When SSe [Fddd, no. 70] is calculated with r2SCAN+rVV10 (remark: has imaginary modes; without LO-TO splitting), the highest phonon wavenumber at q = 0 (without LO–TO splitting) is 395 cm-1.
We ran r2SCAN meta-GGA on Bi2BrErO4 [P4/mmm, no. 123] (remark: without LO-TO splitting) and found that its highest phonon wavenumber at q = 0 (without LO–TO splitting) is 553 cm-1.
When bixbyite Al2O3 [Ia-3, no. 206] is calculated with r2SCAN meta-GGA (remark: without LO-TO splitting), the highest phonon wavenumber at q = 0 (without LO–TO splitting) is 824 cm-1. In the lab, Al2O3 (corundum, R-3c) shows a highest zone-centre phonon of 751 cm⁻¹ (ceramic, Raman backscattering).
When CuGeMnS4 [Imma, no. 74] is calculated with r2SCAN meta-GGA (remark: without LO-TO splitting), the highest phonon wavenumber at q = 0 (without LO–TO splitting) is 381 cm-1.
When CaO12Rh2Sr7 [R32, no. 155] is calculated with r2SCAN meta-GGA (remark: without LO-TO splitting), the highest phonon wavenumber at q = 0 (without LO–TO splitting) is 572 cm-1.
When CuNb2O6 [C2/m] is calculated with r2SCAN meta-GGA (remark: without LO-TO splitting), the highest phonon wavenumber at q = 0 (without LO–TO splitting) is 866 cm-1.
When spinel CoRh2S4 is calculated with r2SCAN meta-GGA (remark: without LO-TO splitting), the highest phonon wavenumber at q = 0 (without LO–TO splitting) is 367 cm-1.
We ran r2SCAN meta-GGA on KCuO2 [Cmcm] (remark: without LO-TO splitting) and found that its highest phonon wavenumber at q = 0 (without LO–TO splitting) is 686 cm-1.
When Ba3Ga2O6 [I4/mmm] is calculated with r2SCAN meta-GGA (remark: without LO-TO splitting), the highest phonon wavenumber at q = 0 (without LO–TO splitting) is 599 cm-1.
We ran r2SCAN meta-GGA on Fe2KSe3 [Cmcm, no. 63] (remark: without LO-TO splitting) and found that its highest phonon wavenumber at q = 0 (without LO–TO splitting) is 313 cm-1.
When AlB2Fe2 MAB phase is calculated with r2SCAN meta-GGA (remark: without LO-TO splitting), the highest phonon wavenumber at q = 0 (without LO–TO splitting) is 904 cm-1.
When olivine GeMgMnO4 is calculated with r2SCAN+U (remark: without LO-TO splitting), the highest phonon wavenumber at q = 0 (without LO–TO splitting) is 787 cm-1.